DFT results

Crystal; Symmetry; Case; Functional; Remark; Result; expt.
Mo2S2SeTe; P3m1; -; rVV10; -; "unit-cell parameter a 3.339 angstrom; unit cell dimension c 26.16 angstrom"; -
GaAl3As2SbP; Pm; -; DFT (PBEsol); -; "unit-cell parameter a 7.024 angstrom; lattice parameter b 4.060 angstrom; unit cell dimension c 7.031 angstrom"; -
Hf5TiN6; P-3m1; -; r2SCAN meta-GGA; -; density of electronic states g(E) within roughly 0.4 eV on either side of the Fermi level 0.310 states/eV per atom; -
KNaI2; R-3m; (11-20) surface, 4.7 Å film; DFT-LDA; -; specific surface energy 0.3 J/m^2; -
hafnium silicate (010); Cmmm; 9.8 Å slab; DFT (PBEsol); -; ionization potential 6.8 eV; -
W2Mo2S7Te; P3m1; As substituting for S (site 5 of 7), 1 in 21; HSEsol; doubtful; "total spin moment ms of the cell 0.111 Bohr magnetons; maximum site-projected spin moment 0.018 Bohr magnetons"; -
Ba2ZrTiO6; P4mm; nitrogen substitutional on oxygen (next to 1 Ti), substitution level 1/24; HSE03; -; "theoretical max. energy gap near EF 2.337 eV; theoretical HOMO-LUMO energy gap ΔEHL 0.000 eV; total spin moment ms of the cell 1 Bohr magnetons; maximum site-projected spin moment 0.625 Bohr magnetons"; undoped Ba2ZrTiO6 (alloy, Pm-3m): band gap 3.3 eV (diffuse reflectance)
germanium (10-11); P6_3/mmc; 9.3 Å slab; DFT (PBEsol); -; "mean distance to the closest neighbouring atom 2.791 angstrom; film thickness measured between the outermost atomic centers 7.596 angstrom; shortest interatomic contact 2.729 angstrom"; -
Ga2Al3As4Sb (11-20); R3m; 4.1 Å slab; PBE+D3; -; conduction band minimum below the vacuum level 3.5 eV; -
LuNi2Ge2; I4/mmm; -; MACE-MPA-0 (machine-learned potential); -; formation enthalpy -0.6 eV/atom; -
CsRbPdBr5Cl; Imm2; -; r2SCAN meta-GGA; -; cell volume per atom 33 Å³ per atom; -
Ti3MoSi8; C222; neutral Si vacancy (next to 5 Si and 5 Ti), 36-atom cell, from the pure elements; MACE-MPA-0 (machine-learned potential); -; formation enthalpy 1.9 eV; -